Simulation summary

HSE06 run on TiCrF5 (C2/c) finished: computed band gap E_g = 3.3 eV
r2SCAN+rVV10 run on CaMgBiI (P-3m1) finished: E_exfol = 10.7 meV Å⁻²
r2SCAN+rVV10 run on Nb3TeI4Br3 (P3m1) finished: average volume per atom = 30 Å3/atom
HSE06+D3 run on orthorhombic silicon disulfide finished: heat of formation = -0.7 eV/atom [observed: formation enthalpy = -250.6 kJ/mol (298 K)]
PBE run on ZnYCsSe3 (Cmcm) finished: average volume per atom = 31 Å3/atom [observed: volume = 29.82 Å³/atom (153 K, diffraction)]
PBE run on Cr2B5 (P-6m2) finished: heat of formation = -0.3 eV/atom
r2SCAN run on SnPbCs2 (C2/c) finished: heat of formation = -0.4 eV/atom
HSE06 run on La2GeI2 (R-3m) finished: computed band gap E_g = 0.7 eV
r2SCAN+D4 run on Si5N2Te2Cl10 (P1) finished: magnetic moment = 0.0 Bohr magnetons per atom
r2SCAN run on Ta2MnN4 (Fd-3m) finished: heat of formation = -1.1 eV/atom
GW (G0W0 from r2SCAN) run on PbSnO2 (Pmma), start: r²SCAN finished: computed band gap E_g = 1.3 eV
HSE06 run on PdHgS2 (I41/a) finished: computed minimum direct energy gap = 1.76 eV
r2SCAN run on Cu2Na4S3 (C2/m) finished: heat of formation = -0.9 eV/atom
PBE run on MoTaN2 (P63/mmc) finished: magnetic moment = 0.0 Bohr magnetons per atom
PBE run on lithium cyanate (Cm) finished: average volume per atom = 13 Å3/atom
PBE force theorem, Monte Carlo run on MnRhAs (Pnma), transition: Curie finished: Curie temperature from the magnetic force theorem = 568 K [observed: MnRhAs (P-62m): Curie temperature = 190.5 K (powder, onset of ferromagnetic component on cooling; antiferromagnetic again below 156.9 K, ac susceptibility)]
r2SCAN, harmonic run on Ba2B6O11 (Fdd2) finished: min ω_opt(Γ) (r2SCAN, < 0 if imaginary) = 52 1/cm, ω_max(Γ) (r2SCAN, no LO-TO splitting) = 1442 1/cm, softest cell-doubling zone-boundary phonon in r2SCAN (imaginary frequencies given as negative) = 30 1/cm, most negative vibrational frequency with the r2SCAN meta-GGA (0 if all frequencies are real) = 0 1/cm, highest r2SCAN phonon frequency = 1443 1/cm, first moment of the normalized r2SCAN phonon density of states = 607 1/cm
r2SCAN run on Fe4HfSc (R-3m) finished: density = 8.53 g cm⁻³, energy above the convex hull of competing phases = -4 meV/atom, E_coh = 5.07 eV/atom, DOS at the Fermi level = 0.32 per eV per atom
r2SCAN run on Mn2LuGe2 (I4/mmm) finished: density = 8.28 g cm⁻³, energy above the convex hull of competing phases = -26 meV/atom, E_coh = 4.21 eV/atom, DOS at the Fermi level = 0.62 per eV per atom
r2SCAN0 run on InScF6 (Fm-3m) finished: heat of formation = -3.7 eV/atom
r2SCAN0 run on Cs2SiF6 (P-3m1) finished: computed minimum direct energy gap = 10.87 eV, density = 4.37 g cm⁻³
r2SCAN+U run on Ge2VO6 (P42/mnm) finished: maximal altermagnetic spin-splitting energy = 0.20 eV, mean altermagnetic band splitting = 0.026 eV, energy by which the lowest altermagnetic ordering is favored over its best non-AM competitor = 3.6 meV per magnetic atom
r2SCAN+rVV10 run on CaSiS3 (P212121) finished: density = 2.51 g cm⁻³, energy above the convex hull of competing phases = 58 meV/atom, E_coh = 4.66 eV/atom
r2SCAN+U+rVV10 run on V2Br5Cl (P1) finished: maximum local moment m_max = 1.81 μ_B, net magnetization = 0.00 T, min(E_non-FM) − E_FM = -1 meV per magnetic atom
r2SCAN run on calcium tungstate (P2/c) finished: shear elastic modulus = 36 GPa, Young's modulus E = 94 GPa [observed: CaWO4 (I41/a): Young's modulus = 96 GPa; CaWO4 (tetragonal, I41/a): shear modulus = 37.41 GPa (293 K, Hill average of single-crystal elastic constants)]
r2SCAN+rVV10 run on Be4LiRb3As4 (Cm) finished: average volume per atom = 25 Å3/atom
QSGW run on strontium hydride (Fm-3m) finished: computed band gap E_g = 4.2 eV
r2SCAN run on Ga2Fe15Y2 (R-3m) finished: magnetic moment = 2.0 Bohr magnetons per atom
r2SCAN+U+rVV10 run on FeMoCl4 (I4/m) finished: magnetic moment = 0.0 Bohr magnetons per atom
PBEsol run on PbPt3KS2 (R-3m) finished: heat of formation = -0.4 eV/atom
r2SCAN run on MnHoC2 (Amm2) (remark: 4f moments left out) finished: magnetic moment = 0.6 Bohr magnetons per atom
HSE06 run on potassium sulfite (P-3m1) finished: computed band gap E_g = 6.4 eV